Calculated properties

| compound | space group | case | theory | computed lowest direct bandgap [eV] | measured |
|---|---|---|---|---|---|
| ScGaO3 | R32 | at 16 GPa | LDA | 4.053 | - |
| Mg2ZnO3 | P-3m1 | +1% strain applied along the [0001] axis | revPBE+D3(BJ) | 3.287 | - |
| B-tantalum(V) oxide | C2/c | - | optB88-vdW | 3.421 | Ta2O5 (Amm2): band gap 4.0 eV (powder, diffuse reflectance) |
| lanthanum(III) oxide | P-3m1 | -2.4% (10-10) biaxial strain | GGA-PBE | 3.986 | La2O3 (C-form, Ia-3): optical gap 5.6 eV (film, onset of strong absorption, UV absorption edge) |